Computed values

SevenNet-0+D3(BJ) (machine-learned potential) gives a sheet of InGaS₂ (P6₃mc) (1 layer thick) an energy of formation of -0.58 eV per atom.
PBEsol predicts that NbAs₂ (C2/m) has a volume of 17.7 Å³ per atom. Experimentally, it has a volume of 18.01 Å³/atom (295 K, diffraction).
PBEsol predicts that the (1 0 0) face of t-ZrO₂ (9.0 Å thick film) has a surface energy of 1.53 J/m². In the lab, ZrO2 (tetragonal, P42/nmc) shows a mean surface energy of 0.9 J/m² (powder, nanostructure, surface enthalpy, nanocrystalline, area from XRD crystallite size, oxide melt solution calorimetry).
PBEsol predicts that the (101̄0) face of TiSiC₂ (P6₃mc) (11.2 Å thick film) has an electron affinity of 4.40 eV.
rev-vdW-DF2 predicts that a sheet of Ni₃Cl₅Br (Cm) (2-layer) has a largest spin moment on one atom of 1.424 μB.
PBE+D3 gives a substitutional indium impurity at the bismuth site in a sheet of BiSbTe₃ (1 in every 4 substituted) (remark: doubtful: it includes the strain energy of another functional's geometry) a substitution energy of -0.11 eV.
r2SCAN gives a neutral Sb vacancy in CaZn2AsSb (P3m1) (30-atom cell) a density of states within about 0.4 eV of the Fermi level of 0.109 states/eV per atom.
PBEsol predicts that a neutral Mg vacancy (site 2 of 2) in Mg2SnGeO6 (R3) (40-atom cell) has a net spin moment of the cell of 2 μB and a largest spin moment on one atom of 0.271 μB.
HSE06@PBE predicts that the (001) surface of CaI2 (Pnnm) (6.8 Å film) has an electron affinity of 2.01 eV.
PBEsol gives a neutral P interstitial in GaAlPAs (R3m) (28-atom cell) (remark: doubtful: the moment doesn't fit the electron count, so bands are partly filled on this k-mesh) a net spin moment of the cell of 0.778 μB and a largest spin moment on one atom of 0.110 μB.
LDA predicts that a sheet of Fe₂AsCl (P4mm) (1 layer thick) (remark: doubtful: it includes the strain energy of another functional's geometry) has an energy of formation of -0.04 eV per atom.
PBE gives the (110) surface of CsCl-type IrGa (Pm-3m) (4.3 Å film) a surface energy of 1.54 J/m².
PBE gives the (111) surface of L12 Fe3Ni (Pm-3m) (6.0 Å film) (remark: doubtful: it includes the strain energy of another functional's geometry) a surface energy of 2.10 J/m².
PBE+D3(BJ) predicts that CuSnO₂ (P4mm) has a density of states within about 0.2 eV of the Fermi level of 0.445 states/eV per atom and a mean Fermi velocity of 3.187 10⁵ m/s.
r2SCAN+rVV10 gives Ta₃Nb (Fm3̄m) a density of states within about 0.4 eV of the Fermi level of 1.254 states/eV per atom.
PBE gives the (1 1 0) face of Ni₂Cu₃Al₅ (P4/mmm) (6.2 Å thick film) a mean distance to the nearest neighbour of 2.512 Å, a distance between the film's outermost nuclei of 4.352 Å and a shortest distance between two atoms of 2.420 Å.